Task: estimate the PBEsol result for TaWCo₂ (#11).
Answer: volume 13 Å³/atom

Task: estimate the PET-OMat-S (machine-learned potential) result for MgHg₂ZnTe₄ (#25).
Answer: volume 34 Å³/atom

Q: What does HSE06+D3 give for GeH2ClI (Pna21) (at 2 GPa)?
A: The volume is 21 Å³/atom.

Task: estimate the r2SCAN result for ZnO (#87).
Answer: volume 14 Å³/atom
In the lab, ZnO (P63mc) shows a volume of 11.90 Å³/atom (298 K, diffraction).

Q: What does rev-vdW-DF2 give for bcc SF6 (Im-3m) (at 4 GPa)?
A: The volume is 12 Å³/atom.
In experiments on SF6 (C2/m) at ambient pressure, the volume is 12.64 Å³/atom (diffraction).

Task: estimate the PET-MAD-S 1.6+D3(BJ) (machine-learned potential) result for Rb2Na2Cu2SbP (Pm) (remark: doubtful).
Answer: volume 25 Å³/atom

Task: estimate the r2SCAN+D3(BJ) result for SbS (P-3m1) (+0.5% biaxial strain in the (0001) plane).
Answer: volume 26 Å³/atom

Task: estimate the MACE-MPA-0 (machine-learned potential) result for ZrNbZn6 (Amm2).
Answer: volume 16 Å³/atom

Q: What does BLYP+D3(BJ) give for CsAuC₂ (#131)?
A: The volume is 29 Å³/atom.

Q: What does SevenNet-l3i5+D3(BJ) (machine-learned potential) give for ZrSe₂O₆ (#164)?
A: The volume is 17 Å³/atom.

Task: estimate the rev-vdW-DF2 result for GeBi₂Te₄ (#166).
Answer: volume 32 Å³/atom
In the lab, GeBi2Te4 (R-3m) shows a volume of 29.61 Å³/atom (diffraction).

Task: estimate the PBEsol result for CaMgPb₂P₄ (#5).
Answer: volume 28 Å³/atom

Q: What does HSE06 give for Ga5PSb4 (I-4) (at 3 GPa)?
A: The volume is 26 Å³/atom.

Q: What does r2SCAN give for Y₄P₃Bi (#221) (under an applied pressure of 2 GPa)?
A: The volume is 25 Å³/atom.

Task: estimate the PBEsol result for LaNi₂Ge (#63) (biaxially strained by +0.8% in the (001) plane).
Answer: volume 17 Å³/atom

Task: estimate the PBEsol result for ZnLi7 (Fm-3m).
Answer: volume 18 Å³/atom

Q: What does SG4 give for Na₆AsPS₈ (#6) (+1% [001] uniaxial strain)?
A: The volume is 27 Å³/atom.

Q: What does PBEsol give for InGaAs₂ (#25)?
A: The volume is 21 Å³/atom.

Task: estimate the PET-MAD-S 1.6 (machine-learned potential) result for PdPt2AgO6 (Cmmm).
Answer: volume 12 Å³/atom

Q: What does PBEsol give for ScBi3V2O9 (C2/m)?
A: The volume is 12 Å³/atom.

Q: What does r2SCAN give for PtTl₂F₆ (#164) (-3% [11̄00] uniaxial strain)?
A: The volume is 16 Å³/atom.

Q: What does SG4 give for Ni3Si (Pm-3m)?
A: The volume is 10 Å³/atom.

Q: What does r2SCAN give for SrMg₂Hg₂ (#139) (biaxially strained by +1.6% in the (100) plane)?
A: The volume is 26 Å³/atom.

Task: estimate the SevenNet-l3i5 (machine-learned potential) result for GdZn₅ (#191).
Answer: volume 17 Å³/atom
In experiments on it, the volume is 17.63 Å³/atom (diffraction).